When LaYO3 (11-20) [P3m1] (3.8 Å thick) is calculated with DFT-PBE, the theoretical smallest direct gap is 3.105 eV. When CuPt-type In0.5Al0.5P is calculated with HSE06@PBE, the theoretical smallest direct gap is 2.188 eV. In experiments on In0.5Al0.5P (alloy, F-43m), the smallest direct gap is 2.61 eV (film, 6e+17 carriers per cm³, p-type cladding layer in laser structure, photoreflectance). We ran HSE06@PBE on the (11-20) surface of wurtzite GaP [P63mc] (3.8 Å film) and found that its theoretical smallest direct gap is 2.764 eV. Experimentally, GaP (P63mc) has a band gap of 2.19 eV (nanostructure, film, 10 K, photoluminescence excitation). We ran PBE+D3(BJ) on chalcopyrite-type LiPN2 (110) (8.1 Å thick) and found that its theoretical smallest direct gap is 2.866 eV.